Simulation summary

Crystal, Symmetry, Method, net spin moment [μ_B/atom], measured
double perovskite Ba2YSbO6, Fm-3m, DFT (r2SCAN), 0.0, -
ordered W0.8Mo0.2, R-3m, DFT (r2SCAN), 0.0, -
distorted inverse spinel lithium copper vanadate, -, DFT (r2SCAN), 0.0, "saturation moment per atom 0.1643 μB (single crystal, in a saturating field, along c, 1.3 K, pulsed-field magnetisation)"
molybdenum sulfide selenide, P63mc, HSE06+D3, 0.0, -